Computed values

SnSiO₄ (space group P2₁)
functional: RPBE
calculated band gap: 2.54 eV

Ru2GeSi (space group P21)
functional: PBEsol
calculated band gap: 0.15 eV
measured: RuSi0.5Ge0.5 (alloy, P213): band gap = 0.2 eV (electrical transport)

KBi4O6I (space group P6/mmm)
functional: HSEsol
calculated band gap: 3.06 eV

NbTaN₂ (space group P6̄m2), biaxially strained by -1.5% in the (0001) plane, cell otherwise fixed
functional: PBEsol
calculated band gap: 0.00 eV

InGa₂Sb₃ (space group I4̄m2)
functional: WC
calculated band gap: 0.00 eV

ScAlN₂ (space group P3m1)
functional: PBE
calculated band gap: 3.32 eV

In₂AlN₃ (space group P3m1)
functional: LDA
calculated band gap: 0.45 eV

SrPbTi₂O₆ (space group P4/mmm), [001] axis strained uniaxially by -3%
functional: r2SCAN
calculated band gap: 2.22 eV
measured: Pb0.5Sr0.5TiO3 (alloy): optical gap = 3.55 eV (film)

wurtzite ZnS, uniaxial ε_[0001] = +2.25%, ε_⊥ = 0
functional: HSE06@PBE
calculated band gap: 3.27 eV
measured: unstrained ZnS (2H, P63mc): band gap = 3.91 eV (2 K, gap at Gamma)

NbTi₂Si₂Ge (space group P2/m), biaxially strained by +4.5% in the (001) plane, cell otherwise fixed
functional: r2SCAN
calculated band gap: 0.00 eV

CaCu₂O₄ (space group I4₁/a)
functional: GLLB-SC
calculated band gap: 1.49 eV

Sr₂ZrSnO₆ (space group P4/mmm), at a pressure of 8 GPa
functional: LDA
calculated band gap: 3.45 eV

Hf₃ZrO₈ (space group P4̄2m), [001] axis strained uniaxially by -2%
functional: HSE06@PBE
calculated band gap: 6.23 eV

KI₃ (space group I4/mmm), lattice parameters set to RbI₃ values
functional: PBEsol
calculated band gap: 0.00 eV

In₈GeSiO₁₆ (space group P1̄)
functional: TPSS
calculated band gap: 1.26 eV

PdAu₆AgIn₂ (space group P3m1), at a pressure of 2 GPa
functional: vdW-DF2
calculated band gap: 0.00 eV

SrI2 (space group Fm-3m), +1.5% biaxial strain in the (001) plane
functional: HSE06@PBE
calculated band gap: 3.99 eV

FePt₂Ni₄ (space group R3̄m)
functional: PBE
calculated band gap: 0.00 eV

BiSi2NbO8 (space group I-4m2), +2.25% uniaxial strain along [001]
functional: HSE06
calculated band gap: 1.93 eV

Lu₂CdS₄ thiospinel, biaxial ε_∥ = -1.6%, (001) plane
functional: PBE
calculated band gap: 1.10 eV
measured: unstrained Lu2CdS4 (Fd-3m): band gap = 2.5 eV (powder, 300 K, optical)

Si₅Ge₃ (space group P4̄3m)
functional: HSEsol
calculated band gap: 0.99 eV

Nb₂TaCN₂ (space group P3m1)
functional: PBE
calculated band gap: 0.00 eV

Mg₄VN₄ (space group P4̄3m), biaxial ε_∥ = -1.2%, (001) plane
functional: PBE
calculated band gap: 0.00 eV

wurtzite AlN
functional: HSE06
calculated band gap: 5.55 eV
measured: band gap = 6.2 eV (wurtzite, 300 K, direct)